First-principles data

[PBEsol] delafossite CuInO₂ (No. 166): calculated Eg = 0.36 eV
[PBEsol] cubic perovskite SrSnO₃, +3% biaxial strain in the (111) plane (remark: doubtful: two programs disagree under PBEsol): calculated Eg = 0.85 eV; vs observed: unstrained SrSnO3 (Pnma): band gap 4.1 eV
[PBEsol] Cs₂Rb₂AgAuP₂ (No. 5), +2.4% shear strain between [010] and [100]: calculated Eg = 0.94 eV
[HSE06] 1T-SiTe₂ (No. 164): calculated Eg = 0.00 eV
[r²SCAN+SOC] Au9In4 (P-43m), -1.5% biaxial strain in the (001) plane: calculated Eg = 0.00 eV
[LDA] Sc₂Ir₂Zn (No. 71), on the lattice of Sc2Co2Zn: calculated Eg = 0.00 eV
[BEEF-vdW] FePd₄In₅ (No. 123): calculated Eg = 0.00 eV
[HSE06] HfMn₂As₂ (No. 139), on the lattice of HfMn2P2: calculated Eg = 0.00 eV